First-principles data

At the PET-MAD-S 1.6+D3(BJ) (machine-learned potential) level, the InAlN2 (11-20) surface (space group P3m1, No. 156) (9.9-Å-thick slab) shows a surface energy of 1.7 J/m².

At the HSE06@PBE level, a 2D form of Hf2ZrSe2S4 shows an electron affinity of 4.7 eV.

According to revPBE, In3GaAs2Sb2 (space group Pm, No. 6) has a density of states within about 0.4 eV of the Fermi level of 0.072 states/eV per atom.

At the DFT-r2SCAN level, the MnSb (11-20) surface (space group P6_3/mmc, No. 194) (4.0-Å-thick slab) shows a calculated band gap of 0.0 eV.

According to DFT-PBEsol, In substituting for Ge in SnGeS4 (space group I-4) (1 in 5) (remark: doubtful) has a net spin moment of the cell of 0.925 μB.

According to DFT-PBE, V_Zr^0 (4-fold site) in Zr3GeO8 (space group I-42m, No. 121) (24-atom supercell) has a calculated widest gap near the Fermi level of 3.078 eV and a calculated gap between filled and empty levels of 0.348 eV.

At the DFT-r2SCAN level, Li3CaMnN3 (space group R-3, No. 148) shows a calculated gap between filled and empty levels of 1.446 eV.

According to DFT-r2SCAN, wurtzite BN has a calculated band gap of 5.7 eV. Experiment gives BN (phase not stated) a band gap of 6.4 eV (300 K, indirect).

At the DFT (LDA) level, the NbP (11-20) surface (space group P-6m2, No. 187) (6.7-Å-thick slab) shows a calculated band gap of 0.0 eV. Measurements on bulk NbP (non-centrosymmetric tetragonal, I41md) find a band gap of 0 eV (metallic, no gap).

According to PET-OMat-S (machine-learned potential), Ca2TeSe (space group P4/mmm, No. 123) has a highest zone-centre vibration of the computed cell of 202.3 cm⁻¹ and an energy of mixing from CaSe and CaTe in the Fm-3m structure of 42.75 meV/atom.

At the PET-MAD-S 1.6+D3(BJ) (machine-learned potential) level, Bi4SSe3Te2 (space group C2/m) shows a shear modulus (Hill average) of 19.32 GPa and a Young's modulus (Hill average) of 48.68 GPa.

According to DFT-PBE, GaAlSbAs (space group Pm, No. 6) has a bulk modulus of 53 GPa.

According to PET-MAD-S 1.6 (machine-learned potential), Bi_Si in A15 Mo3Si (space group Pm-3n, No. 223) (sublattice concentration 1/8) has a substitution energy of 3.2 eV.

At the DFT-r2SCAN level, V_Au^0 (6-fold site) in BaAu5 (space group P6/mmm, No. 191) (in the gold-rich limit, using a cell of 36 atoms) shows a defect formation energy of 0.6 eV.

At the r²SCAN+D3(BJ) level, a sheet of Hf4ZrSe10 (space group C2/m) (1 layer) shows a cleavage energy of 0.3 J/m².

At the DFT-PBE level, GaIn3N4 (space group Cm) shows a lattice constant a of 12.83 Å, a lattice constant b of 3.487 Å, a lattice constant c of 6.055 Å, a density of 6.526 g/cm³, a mean distance to the nearest neighbour of 2.075 Å and a mean distance from In to its 4 nearest neighbours of 2.172 Å.

According to DFT-PBE, SnC3Si20 (space group P3m1, No. 156) has a volume of 18 Å³ per atom.

According to DFT-r2SCAN, V_C^0 in cubic NbC (32-atom supercell) has a density of states within about 0.4 eV of the Fermi level of 0.367 states/eV per atom.

At the DFT-PBE level, a 2D form of MoO3-II (space group P2_1/m, No. 11) (number of layers: 1) shows an ionization potential of 8.4 eV. As measured, MoO3 (Pnma) has an ionisation energy of 9.5 eV.

According to DFT-PBE, a sheet of Ge4TeSe3 has an electron affinity of 3.4 eV.

At the MS2 level, Ga_i^0 in Ga2CO (space group P3m1, No. 156) (36-atom simulation cell, with respect to the elemental phases) (remark: doubtful: it includes the strain energy of another functional's geometry) shows a defect formation energy of 2.0 eV.

According to DFT-r2SCAN, Bi substituting for Se (next to 3 W) in WTaSe2Te2 (space group P3m1) (1 in 8) (remark: doubtful) has a density of states within about 0.4 eV of the Fermi level of 0.483 states/eV per atom.

At the DFT-PBEsol level, Al_Mg in MgYTl (space group P-62m, No. 189) (16.7% Al-doped) shows a density of states within about 0.4 eV of the Fermi level of 0.413 states/eV per atom.

At the PBE+D3(BJ) level, the (001) surface of alpha-Sn (space group Fd-3m) (13.1 Å film, hydrogen-capped) shows an ionization potential of 4.5 eV.